{"compound": "yttrium indium nitride Y₂InN₃", "space_group": "P3̄m1", "method": "PBE", "Hill shear modulus [GPa]": 86.60, "E_VRH [GPa]": 219.6, "elastic stiffness constant C11 [GPa]": 304.6, "elastic stiffness constant C12 [GPa]": 96.15, "elastic stiffness constant C13 [GPa]": 80.24}
{"compound": "lithium gallium silicide LiGaSi", "space_group": "F4̄3m", "system": "keeping the LiAlSi lattice", "method": "r2SCAN", "mean nearest-neighbour (NN) spacing [Å]": 2.559, "average Ga-site bond length (4 nearest neighbors) [Å]": 2.559}
{"compound": "Al", "space_group": "I41/amd", "method": "r2SCAN", "mean density of states in a window of roughly ±0.2 eV centred on EF [states/eV per atom]": 0.462, "mean Fermi velocity ⟨vF⟩ [10⁵ m/s]": 14.61, "Drude plasma energy ħω_p averaged over directions [eV]": 12.67, "bare in-plane plasma frequency ωp,ab [eV]": 12.39, "ħω_p,c [eV]": 13.23, "direction-averaged ρλ [10⁻¹⁶ Ω m²]": 4.912, "measured": "Al (Fm-3m): plasma energy = 15.2 eV (from fit of measured dielectric function to free-electron model, optical), plasma energy = 12.5 eV (Drude fit to optical data), product of resistivity and mean free path = 7.6 10⁻¹⁶ Ω m² (single crystal, by Fuchs' model, residual resistivity against thickness); Al (fcc, Fm-3m): plasma energy = 14.75 eV (optical)"}
{"compound": "barium rhodium phosphide BaRh₂P₂", "space_group": "I4/mmm", "method": "PBEsol", "mean density of states in a window of roughly ±0.2 eV centred on EF [states/eV per atom]": 0.621, "Drude plasma energy ħω_p averaged over directions [eV]": 4.286, "bare in-plane plasma frequency ωp,ab [eV]": 4.401, "ħω_p,c [eV]": 4.047, "direction-averaged ρλ [10⁻¹⁶ Ω m²]": 13.62, "resistivity–mean free path product in the basal plane [10⁻¹⁶ Ω m²]": 12.66}
{"compound": "MoTaW2", "space_group": "P4/mmm", "method": "EAM (force field)", "Hill shear modulus [GPa]": 122.8, "E_VRH [GPa]": 319.2, "elastic stiffness constant C11 [GPa]": 434.2, "elastic stiffness constant C12 [GPa]": 177.7, "elastic stiffness constant C13 [GPa]": 188.3, "elastic stiffness constant C33 [GPa]": 408.5}
{"compound": "scandium aluminum gallium nitride ScAlGaN₃", "space_group": "P3m1", "method": "PBEsol on HSE06 bands with spin–orbit coupling", "orientation-averaged electron mobility at 300 K [cm²/Vs]": 220.7, "electron mobility (⊥ c, 300 K) [cm²/Vs]": 223.4, "electron mobility (∥ c, 300 K) [cm²/Vs]": 215.2, "μh (300 K, directional average) [cm²/Vs]": 100.2, "hole mobility in the ab plane at 300 K [cm²/Vs]": 34.49, "c-axis μp at 300 K [cm²/Vs]": 231.5}
{"compound": "vacancy-ordered double perovskite Cs₂PtCl₆", "method": "GW (G0W0@PBE)", "theoretical electronic band gap [eV]": 4.35, "measured": "optical gap = 2.16 eV (powder)"}
{"compound": "zinc-blende ZnTe", "system": "under uniaxial strain of +3% in the [111] direction", "method": "PBEsol on HSE06 bands with spin–orbit coupling", "orientation-averaged electron mobility at 300 K [cm²/Vs]": 1350, "μe along the stress axis at 300 K [cm²/Vs]": 1422, "μn (⊥ stress, avg., 300 K) [cm²/Vs]": 1313, "μh (300 K, directional average) [cm²/Vs]": 255.4, "300 K mobility of holes in the loading direction [cm²/Vs]": 101.2, "average hole mobility perpendicular to the stress at 300 K [cm²/Vs]": 332.5, "measured": "unstrained ZnTe (F-43m): hole mobility = 100 cm²/(V s) (298 K); unstrained ZnTe (sphalerite, F-43m): electron mobility = 340 cm²/(V s) (298 K)"}
{"compound": "alpha-Ta", "method": "PBEsol", "mean density of states in a window of roughly ±0.2 eV centred on EF [states/eV per atom]": 1.306, "mean Fermi velocity ⟨vF⟩ [10⁵ m/s]": 6.127, "Hill shear modulus [GPa]": 70.37, "E_VRH [GPa]": 189.8, "elastic stiffness constant C11 [GPa]": 291.1, "elastic stiffness constant C12 [GPa]": 168.5, "measured": "shear modulus = 68.9 GPa (293 K, isotropic aggregate), Young's modulus = 186 GPa (wire), C11 = 260.23 GPa (cubic, single crystal, 298 K), C12 = 157 GPa (cubic, single crystal, 298 K, adiabatic)"}
{"compound": "zinc-blende GaAs", "space_group": "F4̄3m", "system": "biaxially strained by +1.5% in the (001) plane", "method": "PBEsol", "remark": "doubtful", "out-of-plane strain ε⊥ for the (001) orientation [%]": -1.345}
{"compound": "intermetallic NiIr₃", "space_group": "P4/mmm", "method": "PET-OMat-S (machine-learned potential)", "volume per atom [A^3/atom]": 13.6}
{"compound": "BN", "space_group": "P6̄m2", "system": "biaxially strained by -1.5% in the (0001) plane", "method": "PBE0@PBE", "theoretical min. direct gap [eV]": 6.655, "measured": "BN (hexagonal (h-BN), P63/mmc): smallest direct gap = 6.45 eV (film, doped, 300 K, photocurrent excitation spectroscopy)"}
{"compound": "rock-salt NaBr", "system": "biaxially strained by -0.5% in the (110) plane", "method": "r2SCAN", "CBM effective mass [mₑ]": 0.33}
{"compound": "indium aluminum phosphide InAl₂P₃", "space_group": "Imm2", "system": "keeping the GaAl₂P₃ lattice", "method": "PBEsol+SOC", "theoretical min. direct gap [eV]": 1.409}
{"compound": "TaMoCO", "space_group": "P3m1", "method": "PBEsol", "volume per atom [A^3/atom]": 10.7}
{"compound": "hcp Y", "space_group": "P63/mmc", "method": "PBEsol", "remark": "without LO-TO splitting", "highest optical phonon frequency at Γ [1/cm]": 156}
{"compound": "ordered AlAs₀.₅Sb₀.₅", "space_group": "P4̄m2", "system": "under uniaxial strain of -1.2% in the [001] direction", "method": "PBEsol", "average lateral strain [%]": 0.408}
{"compound": "intermetallic TiCu₂Al", "space_group": "P4mm", "method": "PET-OMAD-S (machine-learned potential)", "frequency of the lowest Γ-point optical mode (negative values denote imaginary frequencies) [1/cm]": 171.2}
{"compound": "ZB InP", "method": "PBEsol", "Poisson's ratio (Hill)": 0.293, "Vickers hardness (empirical model) [GPa]": 4.836, "longitudinal sound velocity vl (polycrystalline) [km/s]": 4.792, "transverse sound velocity vt of the polycrystalline aggregate [km/s]": 2.594, "θD from the mean sound velocity [K]": 293.1, "measured": "Poisson's ratio = 0.369 (zincblende, 300 K, stress and strain within {111} plane; derived from measured elastic constants, ultrasonic wave velocity), Knoop hardness = 5.4 GPa, longitudinal speed of sound = 5.13 km/s, transverse speed of sound = 3.103 km/s (zincblende, 300 K, one of two shear modes), Debye temperature = 420 K (zincblende, 273 K, calorimetric)"}
{"compound": "magnesium nickel silver antimonide Mg₄Ni₃AgSb₄", "space_group": "P4̄3m", "method": "PBEsol", "Hill shear modulus [GPa]": 44.19, "E_VRH [GPa]": 113.1, "largest normal-mode wavenumber at the simulation cell's Brillouin-zone center [1/cm]": 268.2, "energy of mixing ΔE_mix (reference states: MgNiSb and MgAgSb, both in space group F4̄3m) [meV per atom]": -2.432, "Poisson's ratio (Hill)": 0.280, "longitudinal sound velocity vl (polycrystalline) [km/s]": 4.795}
{"compound": "intermetallic TaWMoRu", "space_group": "F4̄3m", "method": "AM05", "volume per atom [A^3/atom]": 15.4}
{"compound": "marcasite-type FeSe₂", "system": "under uniaxial strain of -1% in the [001] direction", "method": "PET-OMat-S (machine-learned potential)", "κl,avg (300 K) [W m-1 K-1]": 27.36, "mean κ_lat of the monoisotopic crystal at T = 300 K [W m-1 K-1]": 32.90, "measured": "unstrained FeSe2 (Pnnm): thermal conductivity = 7.96 W/(m K) (polycrystal, 99.7% dense, 300 K, less the electrons' part, laser flash)"}
{"compound": "L12 AgPt3", "space_group": "Pm-3m", "method": "LDA", "formation energy [eV per atom]": 0.02}
{"compound": "B1 BaTe", "system": "under 1 GPa", "method": "GW (G0W0@PBE)", "theoretical min. direct gap [eV]": 2.767}
{"compound": "WSiAs", "space_group": "P4/nmm", "method": "PBE", "volume per atom [A^3/atom]": 15.7}
{"compound": "cassiterite (SnO₂)", "system": "biaxially strained by +2.25% in the (001) plane", "method": "GW (G0W0@PBE)", "theoretical min. direct gap [eV]": 2.153, "measured": "unstrained SnO2 (rutile, P42/mnm): band gap = 3.5 eV"}
{"compound": "D022 VAl₃", "system": "+4.5% axial strain along [110] at fixed cross-section", "method": "PBE", "mean Fermi velocity ⟨vF⟩ [10⁵ m/s]": 2.028}
{"compound": "Cu3Al2GaO6", "space_group": "C2/m", "method": "PBEsol", "B0 [GPa]": 177}
{"compound": "Ba-I", "system": "under uniaxial strain of +2.4% in the [111] direction", "method": "r2SCAN", "resistivity–mean free path product in the basal plane [10⁻¹⁶ Ω m²]": 27.23, "ρλ figure of merit for c-axis transport [10⁻¹⁶ Ω m²]": 24.93, "strain-induced change in total energy [meV per atom]": 2.345, "uniaxial stress (tension positive) [GPa]": 0.460}
{"compound": "zirconium telluride ZrTe", "space_group": "P6̄m2", "system": "under uniaxial strain of +1.2% in the [0001] direction", "method": "PBEsol", "volume per atom [A^3/atom]": 23.3, "measured": "unstrained ZrTe (P-6m2): volume = 23.63 Å³/atom (diffraction)"}
{"compound": "rock-salt NaCl", "space_group": "Fm-3m", "method": "r²SCAN+D3(BJ)", "theoretical electronic band gap [eV]": 6.01, "measured": "band gap = 9.0 eV"}
{"compound": "rock-salt PbSe", "system": "under uniaxial strain of +4.5% in the [001] direction", "method": "GW (G0W0@PBEsol)", "theoretical min. direct gap [eV]": 0.646, "measured": "unstrained PbSe (rocksalt, Fm-3m): smallest direct gap = 0.29 eV (300 K, direct)"}